Calculations on SrSi2 in R-3m (on the lattice of CaSi2) with MACE-MPA-0 (machine-learned potential) (remark: without LO-TO splitting) yield a top optical phonon of 368 cm-1. Calculations on La2TiFeO6 in P4/mmm (on the lattice of La2TiScO6) with DFT (LDA) yield a net moment of 0.20 μB/atom. With DFT-r2SCAN, we obtain for ThCr2Si2-type KNi2Se2 in I4/mmm (at 1.5 GPa) a volume of 19.3 Å³/atom. Experimentally, KNi2Se2 (I4/mmm) at ambient pressure has a volume of 20.49 Å³/atom (diffraction). Calculations on Nb6SiC2N3 in Amm2 (-0.8% uniaxial strain along [001]) with DFT-PBE yield a volume of 12.1 Å³/atom.